Tm2O2S (P-3m1): calculated and measured properties

Density
- calculated, PBE: 8.44 g/cm³
- calculated, r²SCAN+rVV10: 8.66 g/cm³
- calculated, PBEsol: 8.659 g/cm³
- calculated, HSE06: 8.61 g/cm³
- calculated, r²SCAN: 8.61 g/cm³
- measured: 8.59 g/cm³ (X-ray)

Volume
- calculated, PET-OMat-S (machine-learned potential): 15.84 Å³/atom
- calculated, PBEsol: 15.41 Å³/atom
- calculated, r²SCAN: 15.51 Å³/atom
- calculated, PBE: 15.81 Å³/atom
- calculated, r²SCAN+rVV10: 15.41 Å³/atom
- calculated, HSE06: 15.51 Å³/atom
- measured: 15.83 Å³/atom (diffraction)
- measured: 15.90 Å³/atom (diffraction)

Lattice constant a
- calculated, PBEsol: 3.713 Å
- measured: 3.74 Å (powder XRD)
- measured: 3.747 Å (diffraction)

Lattice constant c
- calculated, PBEsol: 6.455 Å
- measured: 6.538 Å (La2O3 type)
- measured: 6.523 Å (diffraction)
- measured: 6.521 Å (powder XRD)